DFT results

| Crystal | Space group | System | Theory | Remark | Result | lab value |
|---|---|---|---|---|---|---|
| WPbBa2O6 | R-3 | - | r2SCAN | - | volume 16.1 Å3/atom | - |
| Rh3LuH8 | Pm-3m | - | r2SCAN | - | net spin moment 0.00 μB/atom | - |
| In2NbO5 | Pnma | - | r2SCAN | the magnetic order is undecided | net spin moment 0.07 μB/atom | - |
| Ba2SnSbO6 | Fm-3m | - | r2SCAN | - | minimum ħω_p over polarizations 3.66 eV; solar absorption efficiency of a flat surface 58 %; daylight transmittance at a film thickness of 200 nm 41 % | - |
| tungsten trioxide | P6mm | - | r2SCAN | without LO-TO splitting | highest-frequency Γ mode without LO–TO splitting 985 cm^-1 | - |
| fluorite-type barium fluoride | - | - | r2SCAN | - | minimum optical vibrational frequency 185 cm^-1; Reststrahlen band width (Re ε < 0) within 30–330 cm⁻¹ 145 cm^-1 | - |
| ScCuBaS3 | Cmcm | - | HSE06 | - | calculated minimum direct band gap 2.04 eV; calculated density 4.43 g/cc; energy relative to competing phases -60 meV/atom | optical gap 2.06 eV (at an unstated temperature, by diffuse reflectance, on a powder) |
| UPb2O5 | C2/c | - | r2SCAN | - | E_form -2.31 eV/atom | - |
| tetragonal thallium monoselenide | - | - | r2SCAN, of the electrons alone, at long wavelengths | - | birefringence δ 0.317; refractive index 3.280 | - |
| TiCaB4 | P6/mmm | - | PBE | - | net spin moment 0.00 μB/atom | - |
| Cu3Mg2Si | P6_3/mmc | - | r2SCAN | - | E_form -0.24 eV/atom | - |
| Zr4RhAs | I422 | - | anisotropic Eliashberg theory in PBEsol | - | superconducting critical temperature Tc (anisotropic Migdal–Eliashberg) 1.5 K | - |
| SrLi3GeN2 | P2_1/m | - | r2SCAN+rVV10 | - | E_form -0.62 eV/atom | - |
| CoZnLa2O6 | R-3 | - | r2SCAN+U | - | calculated density 7.13 g/cc; energy relative to competing phases -4 meV/atom | - |
| NbTiNdO6 | P2_12_12_1 | - | r2SCAN | - | calculated density 5.71 g/cc; energy relative to competing phases 6 meV/atom | - |
| Li4Cu2AlSn | P-4m2 | - | r2SCAN | - | energy width ΔE of the transparent range above the lowest plasmon resonance 0.00 eV; width of the photon-energy range with indefinite permittivity 0.00 eV; chroma √(a*² + b*²) 76; L* colour parameter 90; CIELAB a* -10; b* 75 | - |
| Rh4MgY | F-43m | - | isotropic Eliashberg theory in r2SCAN | - | isotropic Eliashberg Tc (r2SCAN) 1.6 K | - |
| Rb3I2 | R-3m | - | r2SCAN, from the optical spectrum | - | plasma frequency of the conduction electrons 1.70 eV | - |
| yttrium metaborate | C2/c | - | r2SCAN+rVV10 | - | static k value 8.8 | - |
| OsBe2Si | F-43m | - | a sum over the Fermi surface (r2SCAN on HSE06's structure, without spin-orbit coupling) | - | mean intraband plasma frequency 6.75 eV; minimum plasma frequency over all directions 6.75 eV; highest Drude plasma frequency along any direction 6.75 eV; root-mean-square band velocity at EF 6.90 10⁵ m/s; ρλ figure of merit 8.0 10⁻¹⁶ Ω m²; ρ0λ along the optimal transport axis 8.0 10⁻¹⁶ Ω m² | - |
| In2CdRh3 | P-3m1 | - | r2SCAN | - | E_form -0.45 eV/atom | - |
| BaAcTe2 | R-3m | - | r2SCAN+rVV10 | - | volume 39.6 Å3/atom | - |
| alpha-SnS | Pnma | - | r2SCAN | - | maximum eigenvalue of the hole effective-mass tensor 2.18 m₀; energy separation between the highest and second-highest valence bands at the VBM k-point 0.36 eV; closest approach in energy of the next band to the lowest conduction band in the vicinity of the CBM 0.64 eV; minimum VB1–VB2 splitting over states near the VBM 0.00 eV; electron effective mass averaged in the layer plane from r2SCAN 0.19 m₀ | hole mass 0.95 m_e (orthorhombic, density-of-states) |
| Sr4AlSi7 | R3 | - | r2SCAN | - | root-mean-square band velocity at EF 4.22 10⁵ m/s | - |
| Be5NiB2 | I4/mcm | - | r2SCAN | - | E_form 0.05 eV/atom | - |
| Cu2RbSi | P-6m2 | - | PBE | - | calculated bandgap energy 0.00 eV | - |
| TaLuC2 | R-3m | - | PBEsol | - | intrinsic resistivity at 300 K 20.7 μΩ·cm | - |
| YZn4Al4P8 | P3m1 | - | PBEsol, at 300 K with vibrations | - | V(300 K) from PBEsol including phonons 19.74 Å3/atom | - |
| TaTlS3 | Pnma | - | HSE06 with spin-orbit coupling | - | HSE06 band gap including spin–orbit coupling 0.87 eV; signed inversion gap at the HSE06 level (positive if normal, negative if inverted) 0.92 eV; topologically nontrivial band gap calculated with HSE06 0.00 eV | - |
| SmPrO2Te | P4/nmm | temperature: 300, mass of: Pr, mass: 227.0 | Boltzmann equation in r2SCAN, with Pr's mass set to 227 | - | κl,avg (300 K, BTE, r2SCAN, mass of one element modified) 5.63 W m⁻¹ K⁻¹; largest principal value of the r2SCAN BTE lattice thermal conductivity tensor at 300 K with the mass of one element artificially altered 7.49 W m⁻¹ K⁻¹; minimum over directions of the lattice thermal conductivity κl at 300 K from r2SCAN Boltzmann transport with mass substitution on one element 1.93 W m⁻¹ K⁻¹; r2SCAN-BTE phonon thermal conductivity anisotropy factor (highest/lowest direction) at 300 K after changing the atomic mass of one element 3.88; κ_lat (avg., isotopically pure, 300 K, r2SCAN-BTE, mass of one element modified) 5.73 W m⁻¹ K⁻¹; mean phonon Γ/ω at 300 K (r2SCAN BTE, atomic mass of one species altered) 1.4 % | - |
| TiZrN | Imma | - | r2SCAN | - | calculated bandgap energy 0.00 eV | - |
| GaNiBaNa | Cmcm | - | r2SCAN | - | calculated density 3.75 g/cc; energy relative to competing phases 34 meV/atom; E_coh 2.90 eV/atom; total density of states (TDOS) at EF 0.50 per eV per atom | - |